First-principles data

Within DFT (PBEsol), AlBN2 (space group Pmn21, #31) is found to have a volume of 8.0 Å³ per atom. Within DFT (PBEsol), the niobium molybdenum nitride NbMoN2 (space group Pmc21, #26) is found to have a volume of 10.3 Å³ per atom. AgAlB4 (space group P6/mmm) was studied in DFT (PBEsol), where its volume equals 9.3 Å³ per atom. Ir2CuZn (space group P4mm) was studied in r2SCAN meta-GGA, where its volume equals 13.4 Å³ per atom. ordered Sn0.75Ge0.25O2 (space group P-4m2, #115) (+2% biaxial strain in the (110) plane) was studied in r2SCAN+D3(BJ)-ATM, where its volume equals 13.0 Å³ per atom. LiNbO3-type zinc metagermanate (space group R3c, #161) was studied in MACE-MPA-0 (machine-learned potential), where its volume equals 9.9 Å³ per atom. Mg6GeO8 (space group Fm-3m) (at 6 GPa) was studied in r2SCAN meta-GGA, where its volume equals 9.4 Å³ per atom. In3SbP3As (space group Amm2) was studied in r2SCAN+rVV10, where its volume equals 25.4 Å³ per atom. the Ba-Pt-Zn compound BaPt4Zn (space group F-43m, #216) was studied in HSE12s+SOC, where its volume equals 18.9 Å³ per atom. Within DFT (PBEsol), the barium manganese germanide BaMnGe (space group P4/nmm, #129) (-3% biaxial strain in the (100) plane) (remark: doubtful: this method may have relaxed the cell to another structure than the given one) is found to have a volume of 25.9 Å³ per atom. Measurements on unstrained BaMnGe (P4/nmm) find a volume of 26.93 Å³/atom (diffraction). the strontium magnesium selenide SrMgSe2 (space group R3m, #160) was studied in PET-MAD-S 1.6 (machine-learned potential), where its volume equals 25.4 Å³ per atom. ordered Hf0.5Ti0.5GeO4 (space group Cmmm, #65) was studied in DFT (PBEsol), where its volume equals 10.4 Å³ per atom. Within r2SCAN+D4, the barium gallium oxide Ba3GaO (space group Pm-3m, #221) is found to have a volume of 31.7 Å³ per atom. AgNCO (space group P21/m, #11) (-1.5% uniaxial strain along [100]) was studied in PET-MAD-S 1.6+D3(BJ) (machine-learned potential), where its volume equals 13.9 Å³ per atom. When unstrained AgNCO (P21/m) is measured, the volume is 14.89 Å³/atom (diffraction). tetragonal potassium niobate was studied in DFT (PBEsol), where its volume equals 12.8 Å³ per atom. Experiment gives it a volume of 12.98 Å³/atom (diffraction). K2PbHfTe4 (space group P2/m) was studied in r2SCAN+rVV10, where its volume equals 34.5 Å³ per atom. Within r2SCAN+D3(BJ), SrBiAsO6 (space group P312, #149) (-1.2% biaxial strain in the (0001) plane) is found to have a volume of 13.9 Å³ per atom. Within r2SCAN+SOC, the Zr-Pd-Ag compound ZrPdAg (space group P4/nmm, #129) is found to have a volume of 18.2 Å³ per atom. ordered Cd0.25Zn0.75S (space group Amm2, #38) was studied in Stillinger-Weber (force field), where its volume equals 21.1 Å³ per atom. Within GAM, the barium bismuth oxide Ba3Bi4O9 (space group R32, #155) is found to have a volume of 21.4 Å³ per atom. Within PET-MAD-S 1.6 (machine-learned potential), the sodium indium hafnium fluoride NaInHfF6 (space group P312, #149) is found to have a volume of 18.4 Å³ per atom. Within DFT (PBEsol), the Ti-Hf-Ru compound Ti4HfRu (space group P4/mmm, #123) is found to have a volume of 16.6 Å³ per atom. tetragonal CsAgCl2 was studied in optPBE-vdW, where its volume equals 32.3 Å³ per atom. In the lab, CsAgCl2 (Cmcm) shows a volume of 29.84 Å³/atom (diffraction). Ge3Sn3S4Se2 (space group P3m1, #156) was studied in DFT (PBEsol), where its volume equals 22.2 Å³ per atom. MgOBr (space group C2/m, #12) was studied in rVV10, where its volume equals 17.8 Å³ per atom. the Ag-Cu-Ni compound Ag8CuNi (space group Cmmm, #65) (+3% biaxial strain in the (001) plane) was studied in HISS, where its volume equals 16.7 Å³ per atom. Within GFN1-xTB (tight binding), zinc-blende gallium nitride (at 3 GPa) is found to have a volume of 12.5 Å³ per atom. As measured, GaN (P63mc) at ambient pressure has a volume of 11.52 Å³/atom (diffraction). Within r2SCAN+rVV10, the cobalt aluminum silicide Co2Al2Si (space group P-3m1, #164) (-2% uniaxial strain along [0001]) is found to have a volume of 12.4 Å³ per atom. Within DFT-LDA, KNa2Au3BiSb (space group R3m, #160) is found to have a volume of 24.6 Å³ per atom. the Y-Cu-In compound Y2CuIn (space group Fm-3m, #225) was studied in WC, where its volume equals 23.2 Å³ per atom. Within PET-OMat-S (machine-learned potential), ZnSiN2 (space group R-3m) (+0.5% uniaxial strain along [0001]) is found to have a volume of 8.8 Å³ per atom. Within DFT (PBEsol), chalcopyrite zinc germanium nitride (+1% biaxial strain in the (001) plane) is found to have a volume of 11.4 Å³ per atom. In the lab, unstrained ZnGeN2 (Pna21) shows a volume of 11.40 Å³/atom (diffraction).